First-principles data

crystal, space group, case, method, remark, result, lab value
monoclinic Hf₅C₂N₃, C2/m, "point defect W_Hf (site 3 of 3), doped with 20% tungsten", PBEsol, -, density of states within about 0.4 eV of the Fermi level 0.279 states/eV per atom, -
WC-type TaN, -, -, MACE-MPA-0 (machine-learned potential), -, elastic constant C44 111.5 GPa, -
monoclinic Ti₃Te₄ (titanium telluride), C2/m, -, PBE, -, density of states within about 0.2 eV of the Fermi level 0.928 states/eV per atom, -
Si3SnC2, P321, -, PBEsol+D3(BJ), -, volume 14 Å³/atom, -
Hf-Ir compound HfIr₃, -, "(111) slab, ca. 9 Å thick, outermost hafnium exchanged for tantalum", PBEsol, -, mean distance to the nearest neighbour 2.666 Å; height between the outermost atoms 6.662 Å; distance from a replaced site to the nearest atom of the rest of the film 2.639 Å, -
triclinic NaLi₇HfO₆ (sodium lithium hafnium oxide), P1, -, PBEsol, -, volume 9 Å³/atom, -
HfTi5N6, P-3m1, -, PBEsol, -, density of states within about 0.4 eV of the Fermi level 0.385 states/eV per atom, -
rhombohedral GaAl₃O₆ (gallium aluminum oxide), R3, "point defect Sn_Al (site 2 of 3), doped with 16.7% tin", LDA, -, theoretical widest gap near the Fermi level 2.515 eV; theoretical gap between filled and empty levels 0.000 eV, "GaAl3O6 (alloy, R-3c): band gap = 7.88 eV (film, XPS energy-loss onset)"
InGa2Al2As5, R3m, -, PET-MAD-S 1.6 (machine-learned potential), -, formation energy -0.5 eV/atom, -
tetragonal In₂AlP₂Sb, I-4m2, "point defect Pb_In, 1/10 substitution", r2SCAN, "doubtful: the moment doesn't fit the electron count, so bands are partly filled on this k-mesh", net spin moment of the cell 0.750 μB; largest spin moment on one atom 0.079 μB, -
rhombohedral NbSTe, R3m, "nanosheet, 3L", vdW-DF-C09, doubtful, work function 5.1 eV, -
hexagonal MoP₂ (molybdenum phosphide), P6₃/mmc, "point defect Ta_Mo, 1/8 substitution", PBE, -, lattice constant a 3.371 Å; lattice constant c 10.18 Å; mean distance from the doped site to its 6 nearest neighbours 2.467 Å; change in volume per atom 0.790 %, -